With PBEsol, we obtain for ordered Cd0.5Zn0.5Se (P3m1) (external pressure of 4 GPa) (remark: without LO-TO splitting) a highest zone-center phonon of 231 cm-1. Calculations on FePt3 (Pm-3m) (in the Co3Fe lattice) with EAM (force field) (remark: without LO-TO splitting) yield a highest zone-center phonon of 296 cm-1. With PET-OMAD-S (machine-learned potential), we obtain for HfIn3N4 (Pm-3m) (remark: without LO-TO splitting) a highest zone-center phonon of 476 cm-1. Calculations on ZrNbCN (P4/mmm) (-1.5% uniaxial strain along [001], other dimensions held) with PBEsol (remark: without LO-TO splitting) yield a highest zone-center phonon of 594 cm-1. With PET-MAD-S 1.6 (machine-learned potential), we obtain for NbSi2Ti (P4/mmm) (remark: without LO-TO splitting) a highest zone-center phonon of 401 cm-1. Calculations on ordered RuGe0.25Si0.75 (R3) with PET-OMAD-S+D3(BJ) (machine-learned potential) (remark: without LO-TO splitting) yield a highest zone-center phonon of 439 cm-1. Calculations on cubic CsHgCl3 (Pm-3m) with PBE+D3(BJ) (remark: without LO-TO splitting) yield a highest zone-center phonon of 218 cm-1. With PBE, we obtain for nickeline (AsNi) (external pressure of 10 GPa) (remark: without LO-TO splitting) a highest zone-center phonon of 330 cm-1. Calculations on ordered Sn0.5Si0.5O2 (P63mc) with r2SCAN+rVV10 (remark: without LO-TO splitting) yield a highest zone-center phonon of 1170 cm-1. Calculations on AsCd2Cl (P3m1) (uniaxially strained by +1% along [0001]) with MACE-MPA-0 (machine-learned potential) (remark: doubtful: it relaxed to a cell whose proportions differ from the given one's by over 8%; without LO-TO splitting) yield a highest zone-center phonon of 207 cm-1. Calculations on NiAs-type AsTi (P63/mmc) (under biaxial strain of +1.6% in the (0001) plane, other dimensions fixed) with PBEsol (remark: without LO-TO splitting) yield a highest zone-center phonon of 266 cm-1. With SevenNet-l3i5 (machine-learned potential), we obtain for Co2O4PdPt (C2/m) (remark: without LO-TO splitting) a highest zone-center phonon of 797 cm-1. With PBEsol, we obtain for O6SnSr2Zr (I4/m) (in the Sr2SnTiO6 lattice) (remark: without LO-TO splitting) a highest zone-center phonon of 866 cm-1. With PBE, we obtain for PbSi5Sn2 (Cm) (remark: without LO-TO splitting) a highest zone-center phonon of 402 cm-1. With revPBE+D3(BJ), we obtain for hcp La (P63/mmc) (remark: without LO-TO splitting) a highest zone-center phonon of 88 cm-1. Calculations on a sheet of ScBiSe2Te with SevenNet-0 (machine-learned potential) (remark: without LO-TO splitting) yield a highest zone-center phonon of 222 cm-1. With PBEsol, we obtain for C5Hf2Si3 (P3m1) (remark: without LO-TO splitting) a highest zone-center phonon of 877 cm-1. With GFN1-xTB (tight binding), we obtain for ordered AlP0.5As0.25Sb0.25 (Pmm2) (external pressure of 4 GPa) (remark: without LO-TO splitting) a highest zone-center phonon of 456 cm-1. With MACE-MPA-0 (machine-learned potential), we obtain for ordered Mg0.5Zn0.5Pt3O4 (Pm-3) (remark: without LO-TO splitting) a highest zone-center phonon of 551 cm-1. Calculations on Cs2RbBr3 (I4/mmm) with PBE (remark: without LO-TO splitting) yield a highest zone-center phonon of 81 cm-1. Calculations on KHgCl3 (Pm-3m) with SevenNet-l3i5 (machine-learned potential) (remark: without LO-TO splitting) yield a highest zone-center phonon of 215 cm-1. With MACE-MPA-0 (machine-learned potential), we obtain for GeN2Zn (R3m) (remark: without LO-TO splitting) a highest zone-center phonon of 712 cm-1. Experimentally, GeN2Zn (Pna21) has a highest zone-centre phonon of 785.9 cm⁻¹ (single crystal, polarized micro-Raman). With PBEsol, we obtain for α-PbF2 (Pnma) (+0.5% biaxial strain in the (010) plane) (remark: without LO-TO splitting) a highest zone-center phonon of 348 cm-1. Experimentally, unstrained PbF2 (Fm-3m) has a highest zone-centre phonon of 257 cm⁻¹ (300 K, Raman scattering). Calculations on Ag2PbTe4Zr (Cmm2) with SevenNet-l3i5 (machine-learned potential) (remark: without LO-TO splitting) yield a highest zone-center phonon of 219 cm-1. Calculations on CTh (Fm-3m) (in the ThN lattice) with PBEsol (remark: without LO-TO splitting) yield a highest zone-center phonon of 319 cm-1. With PET-OMat-S+D3(BJ) (machine-learned potential), we obtain for CdCl2 (R-3m) (uniaxially strained by -1.5% along [1-100]) (remark: without LO-TO splitting) a highest zone-center phonon of 223 cm-1. With PET-OMat-S (machine-learned potential), we obtain for AlGa3N6Sc2 (P2/m) (remark: without LO-TO splitting) a highest zone-center phonon of 692 cm-1. Calculations on ordered Ga0.5Al1.5AsN3 (P3m1) with PET-MAD-S 1.6 (machine-learned potential) (remark: without LO-TO splitting) yield a highest zone-center phonon of 820 cm-1. With PBEsol, we obtain for O2PbSTi (P4/mmm) (external pressure of 7.5 GPa) (remark: without LO-TO splitting) a highest zone-center phonon of 427 cm-1. Calculations on MgPbO2 (P4mm) with MACE-MPA-0+D3(BJ) (machine-learned potential) (remark: without LO-TO splitting) yield a highest zone-center phonon of 556 cm-1. Calculations on O5Ta2 (Cmmm) (under biaxial strain of +1.6% in the (001) plane, other dimensions fixed) with PET-OMAD-S (machine-learned potential) (remark: without LO-TO splitting) yield a highest zone-center phonon of 765 cm-1. With PET-OMat-S (machine-learned potential), we obtain for Au4Cl3N3 (C2) (remark: without LO-TO splitting) a highest zone-center phonon of 618 cm-1.